DFT results

- PtAsF, nanosheet, +1.5% uniaxial strain in its plane, at right angles to a shortest lattice vector: PBEsol (remark: without LO-TO splitting) top zone-centre optical mode 341 cm^-1
- spinel cobalt(II,III) oxide, +4.5% biaxial strain in the (001) plane: PBE (remark: doubtful; without LO-TO splitting) top zone-centre optical mode 585 cm^-1 [expt.: unstrained Co3O4 (spinel, Fd-3m): highest zone-centre phonon 697 cm⁻¹ (powder, Raman)]
- AuCuSn2 in P-3m1: PET-OMat-S (machine-learned potential) (remark: without LO-TO splitting) top zone-centre optical mode 227 cm^-1
- Sn2ZrTiO6 in P4mm: MACE-MPA-0 (machine-learned potential) (remark: without LO-TO splitting) top zone-centre optical mode 872 cm^-1
- NbSSe, nanosheet: MACE-MPA-0 (machine-learned potential) (remark: without LO-TO splitting) top zone-centre optical mode 350 cm^-1
- AlBP<sub>2</sub> in P3m1, No. 156: PET-MAD-S 1.6 (machine-learned potential) (remark: without LO-TO splitting) top zone-centre optical mode 697 cm^-1
- vanadium ditelluride, nanosheet, on the lattice of MoTe2: CHGNet 0.3.0 (machine-learned potential) (remark: without LO-TO splitting) top zone-centre optical mode 203 cm^-1
- SrCd<sub>2</sub>As<sub>2</sub> in P-3m1, No. 164, +3% uniaxial strain along [1-100], other dimensions held: PBEsol (remark: without LO-TO splitting) top zone-centre optical mode 162 cm^-1
- B1 lithium fluoride, -0.8% uniaxial strain along [001]: PBEsol (remark: without LO-TO splitting) top zone-centre optical mode 330 cm^-1 [expt.: unstrained LiF (Fm-3m): highest zone-centre phonon 305.2 cm⁻¹]
- D019 Ti<sub>3</sub>Ga, -0.75% biaxial strain in the (0001) plane: PBEsol (remark: without LO-TO splitting) top zone-centre optical mode 298 cm^-1
- In<sub>2</sub>GaAs<sub>3</sub> in I-4m2, No. 119: LDA (remark: without LO-TO splitting) top zone-centre optical mode 244 cm^-1
- ordered Mg<sub>0.5</sub>Zn<sub>0.5</sub> in Pm-3m, No. 221, at 5 GPa: PET-MAD-S 1.6 (machine-learned potential) (remark: without LO-TO splitting) top zone-centre optical mode 255 cm^-1
- Ce<sub>3</sub>Ga in Pm-3m, No. 221, at 1.5 GPa: LDA (remark: without LO-TO splitting) top zone-centre optical mode 152 cm^-1
- Rb<sub>2</sub>PdC<sub>2</sub> in P-3m1, No. 164, +1.5% biaxial strain in the (0001) plane: PBE (remark: without LO-TO splitting) top zone-centre optical mode 1824 cm^-1 [expt.: unstrained Rb2PdC2 (P-3m1): highest zone-centre phonon 1842 cm⁻¹ (powder, Raman)]
- AgLuS2 in R-3m, on the lattice of KLuS2: PBEsol (remark: without LO-TO splitting) top zone-centre optical mode 238 cm^-1
- Mg2GaVP4 in I-4, +2% biaxial strain in the (100) plane: r²SCAN (remark: without LO-TO splitting) top zone-centre optical mode 411 cm^-1
- In2GaP3 in Cc: SevenNet-0 (machine-learned potential) (remark: without LO-TO splitting) top zone-centre optical mode 339 cm^-1
- ordered Sn<sub>0.375</sub>Si<sub>0.625</sub> in P-43m, No. 215: PET-OMat-S (machine-learned potential) (remark: without LO-TO splitting) top zone-centre optical mode 411 cm^-1
- ordered SnSe<sub>0.25</sub>Te<sub>0.75</sub> in P4/mmm, No. 123: PET-OMat-S (machine-learned potential) (remark: without LO-TO splitting) top zone-centre optical mode 116 cm^-1
- TiNbCN in P4/mmm, No. 123: PBEsol (remark: without LO-TO splitting) top zone-centre optical mode 610 cm^-1
- IrCo<sub>2</sub>Ni in P4/mmm, No. 123, at 16 GPa: MACE-MPA-0 (machine-learned potential) (remark: without LO-TO splitting) top zone-centre optical mode 264 cm^-1
- B2 YZn in Pm-3m: r²SCAN (remark: without LO-TO splitting) top zone-centre optical mode 149 cm^-1
- wurtzite AlN in P63mc: PBE (remark: without LO-TO splitting) top zone-centre optical mode 708 cm^-1 [expt.: AlN (F-43m): highest zone-centre phonon 646 cm⁻¹ (film, infrared spectroscopic ellipsometry)]
- ScAlO3 in R3c, -1.5% biaxial strain in the (0001) plane: PBEsol (remark: without LO-TO splitting) top zone-centre optical mode 719 cm^-1
- Ga<sub>2</sub>In<sub>3</sub>AlN<sub>6</sub> in Amm2, No. 38: PET-MAD-S 1.6 (machine-learned potential) (remark: without LO-TO splitting) top zone-centre optical mode 635 cm^-1
- Zn<sub>2</sub>InAl<sub>3</sub>O<sub>8</sub> in R-3m, No. 166: PBEsol (remark: without LO-TO splitting) top zone-centre optical mode 691 cm^-1
- Ni<sub>2</sub>AgSn in Fm-3m, No. 225: MACE-MPA-0 (machine-learned potential) (remark: without LO-TO splitting) top zone-centre optical mode 166 cm^-1
- CeIr<sub>5</sub> in P6/mmm, No. 191: PBEsol (remark: without LO-TO splitting) top zone-centre optical mode 226 cm^-1
- FeCoNi<sub>6</sub> in P4/mmm, No. 123: SevenNet-l3i5 (machine-learned potential) (remark: without LO-TO splitting) top zone-centre optical mode 289 cm^-1
- LuGaO<sub>3</sub> in C2/m, No. 12: MACE-MPA-0 (machine-learned potential) (remark: without LO-TO splitting) top zone-centre optical mode 683 cm^-1
- β-Mg3As2 in P-3m1, -2% biaxial strain in the (10-10) plane: PBEsol (remark: without LO-TO splitting) top zone-centre optical mode 292 cm^-1
- Ga<sub>3</sub>AlN<sub>3</sub>Sb in P3m1, No. 156: PBEsol (remark: without LO-TO splitting) top zone-centre optical mode 711 cm^-1